crystal & symmetry & theory & calculated energy band gap [eV] & experimental value \\
\hline
Rb$_{2}$Sr$_{2}$Te$_{2}$O$_{9}$ & #164 & r²SCANh & 1.33 & - \\
gallium ferrite & #194 & r²SCAN+U & 1.98 & FeGaO3 (Pna21): band gap 2.7 eV (approximate value, photocatalyst sample) \\
strontium metavanadate & #12 & r2SCAN meta-GGA & 3.27 & - \\
sodium hexafluoroindate & #225 & HSE06 hybrid DFT & 6.93 & - \\
Cs3RbPb4 & Cmcm & HSE06 hybrid DFT & 0.44 & - \\
LiLa(CO$_{3}$)$_{2}$ & #15 & HSE06 hybrid DFT & 6.91 & - \\
Cs$_{3}$AuC$_{4}$ (cesium gold carbide) & #166 & HSE06 with spin-orbit coupling & 3.77 & - \\
tin monoxide & #29 & DD-r²SCANH with spin-orbit coupling & 2.67 & SnO (P4/nmm): band gap 0.7 eV \\
RbCdP7 & P321 & HSE06 hybrid DFT & 2.82 & - \\
InAl$_{4}$As$_{5}$ (indium aluminum arsenide) & #9 & HSE06 hybrid DFT & 2.27 & - \\
BaTa2O6 & P63/mcm & HSE06 hybrid DFT & 5.90 & BaTa2O6 (orthorhombic): band gap 4.1 eV \\
LiPdRuF6 & P312 & HSE06 hybrid DFT & 2.46 & - \\